Calculated properties

At the r²SCAN+D3(BJ) level, SnGeSi4P8 in Pm (at the lattice parameters of SnGeSi4As8) shows a near-Fermi-level density of states (DOS, window half-width ≈ 0.4 eV) of 0.234 states/eV per atom.
According to SevenNet-l3i5 (machine-learned potential), ScGaO3 in R32 (+2.4% biaxial strain parallel to (0001), zero out-of-plane strain) has a lowest zone-centre optic mode frequency (negative when imaginary) of 132.0 cm⁻¹.
At the DFT (PBE) level, PbSi in Fm-3m shows an E_f of 0.54 eV/atom.
According to r2SCAN meta-GGA, LaZnSbS in P4/nmm has a V/N of 25.6 Å³/atom.
According to SevenNet-0 (machine-learned potential), Mn3NiCu2Al6 in P2/m (remark: without LO-TO splitting) has an ω_max(Γ) of 346 cm⁻¹.
According to MACE-MPA-0 (machine-learned potential), FeAl2B6 in C2/m has an isotropic shear modulus μ (Hill approximation) of 85.01 GPa and a polycrystalline Young's modulus (Hill) of 228.6 GPa.
According to DFT (PBEsol), MnSe in Fm-3m (at 3 GPa) has a net magnetic moment μ of 2.13 μ_B/atom.
At the HSE06 hybrid DFT level, Mo2S3Se in Pmm2 shows a computed energy band gap of 1.26 eV. Measurements on Mo2S3Se (alloy, P63/mmc) find an optical gap of 1.79 eV (1 layer, photoluminescence).
At the SevenNet-0+D3(BJ) (machine-learned potential) level, Ga2TeSe in R3m ((0001) plane strained biaxially by -1%) (remark: without LO-TO splitting) shows an ω_max(Γ) of 277 cm⁻¹.
According to PET-OMAD-S (machine-learned potential), PdAu4Cu3Sn4 in C2/m (uniaxial strain ε = -0.8% along [010]) has a strain energy E_s of 0.337 meV atom⁻¹ and a uniaxial stress σ (positive in tension) of -0.731 GPa.
At the DFT (PBE) level, IrRu2Ni in P-6m2 shows a V/N of 13.4 Å³/atom.
At the DFT (PBEsol) level, SnSi2O6 in C222 shows a unit cell dimension a of 5.213 Å, a lattice parameter b of 9.537 Å, a unit-cell edge length c of 5.867 Å, a density of 3.084 g/cm3 and a mean NN distance of 1.652 Å.
According to PBEsol+D3, zinc silicon nitride in R3m has an E_f of -0.88 eV/atom.
According to DFT (PBE), In4GaAl2As7 in R3m has a density of 4.868 g/cm3, a mean NN distance of 2.559 Å, a unit cell dimension a of 4.238 Å, a unit-cell edge length c of 72.84 Å and an average nearest-neighbor distance at the 4-coordinate As site of 2.599 Å.
According to rSCAN, Ta2GaAl in Pmmm has a near-Fermi-level density of states (DOS, window half-width ≈ 0.2 eV) of 0.349 states/eV per atom and a mean carrier speed at the Fermi energy of 6.217 10⁵ m/s.
According to DFT (PBEsol), In4As3Sb in Cm (uniaxial strain ε = -1.6% along [100]) has a V/N of 29.6 Å³/atom.
According to DFT (PBEsol), Ga7AlP6Sb2 in Pm has a V/N of 22.1 Å³/atom.
According to DFT (PBE), rock-salt cadmium selenide (uniaxial strain ε = +2.4% along [111]) (remark: doubtful) has a near-Fermi-level density of states (DOS, window half-width ≈ 0.2 eV) of 0.183 states/eV per atom.
According to LAK, antimony tetroxide in P42/mnm has a V/N of 13.7 Å³/atom. Experiment gives SbO2 (Pna21) a volume of 12.81 Å³/atom (diffraction).
According to GFN1-xTB (tight binding), W3NbS8 in P-6m2 (-1.5% biaxial strain in the (0001) plane) has a computed energy band gap of 0.00 eV.
According to DFT (PBE), GeSi2N4 in R3m (uniaxial strain ε = +3% along [0001]) (remark: without LO-TO splitting) has an ω_max(Γ) of 883 cm⁻¹.
According to RPBE, Al4AsSb3 in Cm has a computed direct band gap of 0.902 eV.
According to revPBE, gallium arsenide in F-43m (at the lattice parameters of GaP) (remark: without LO-TO splitting) has an ω_max(Γ) of 293 cm⁻¹. As measured, unstrained GaAs (F-43m) has a highest zone-centre phonon of 269 cm⁻¹ (far-infrared ellipsometry).
At the DFT (PBEsol) level, tetragonal perovskite barium titanate ((100) plane strained biaxially by +3%) (remark: without LO-TO splitting) shows an ω_max(Γ) of 572 cm⁻¹. Experiment gives unstrained BaTiO3 (tetragonal perovskite, P4mm) a highest zone-centre phonon of 520 cm⁻¹ (powder, 300 K, Raman spectroscopy).